Computed values

PBE+D4 predicts that monoclinic lithium carbonate (-1.5% biaxial strain in the (100) plane) has a volume of 9.8 Å³ per atom. In the lab, unstrained Li2CO3 (C2/c) shows a volume of 9.88 Å³/atom (diffraction).
GGA-PBEsol gives Ga2S2Te (space group I41md, No. 109) a volume of 25.1 Å³ per atom.
PET-OMat-S (machine-learned potential) predicts that ZnK4CSe (space group R3m, No. 160) (-2% biaxial strain in the (0001) plane) has a volume of 31.4 Å³ per atom.
GGA-PBEsol predicts that B3N2P (space group Cm, No. 8) (-1.2% uniaxial strain along [010]) has a volume of 7.5 Å³ per atom.
r²SCAN predicts that B2Te5 (space group I4/m) has a volume of 27.3 Å³ per atom.
GFN1-xTB (tight binding) gives AlGa3O6 (space group Cm, No. 8) (+1% uniaxial strain along [001]) a volume of 11.1 Å³ per atom.
GGA-PBE predicts that TiBaTe3 (space group P63/mmc, No. 194) (+2% biaxial strain in the (0001) plane) has a volume of 33.3 Å³ per atom.
GGA-PBEsol gives orthorhombic calcium titanium oxide (+0.5% uniaxial strain along [001]) a volume of 11.0 Å³ per atom. Measurements on unstrained CaTiO3 (Pnma) find a volume of 11.17 Å³/atom (diffraction).
GGA-PBE predicts that Zn3CdO4 (space group P3m1, No. 156) (+1.5% biaxial strain in the (0001) plane) has a volume of 13.7 Å³ per atom.
r²SCAN gives 2H-CuScO2 (space group P63/mmc, No. 194) (-1.2% biaxial strain in the (10-10) plane) a volume of 12.5 Å³ per atom. In the lab, unstrained CuScO2 (P63/mmc) shows a volume of 12.78 Å³/atom (11 K, diffraction).
GGA-PBE gives ScAuSbCl (space group R3m, No. 160) (at 1.5 GPa) a volume of 25.9 Å³ per atom.
GGA-PBE gives CuPt-ordered In2AsSb a volume of 33.5 Å³ per atom.